Calculated properties

crystal, space group, system, theory, remark, largest spin moment on one atom [μB], observed
europium(II) iodide(010) surface, "Pbca, no. 61", 14.8 Å film, HSEsol, -, 6.978, -
PdMnTe4(010) surface, "C2/m, no. 12", 4.0 Å film, hybrid DFT (HSE06), -, 4.230, -
FeCuSr2O3S(100) surface, "P4/nmm, no. 129", 7.7 Å film, HSE03, -, 4.042, -
SrMnBi2, C2, -, DFT (PBEsol), doubtful, 3.851, "SrMnBi2 (I4/mmm): ordered moment = 3.75 μB (for Mn, at 10 K, by neutron diffraction, on a single crystal)"
thortveitite-type manganese pyrophosphate, "C2/m, no. 12", -, mBEEF, not the ground state, 4.614, -
Al3P2As, "P-4m2, no. 115", "neutral Al-on-As antisite defect, 48-atom cell", mTASK, -, 0.228, -
MgZn2CoF8, P-1, -, r2SCAN+rVV10, -, 2.767, -
SnVS2Se2, "Cm, no. 8", -, HSE06+D3(BJ), -, 1.311, -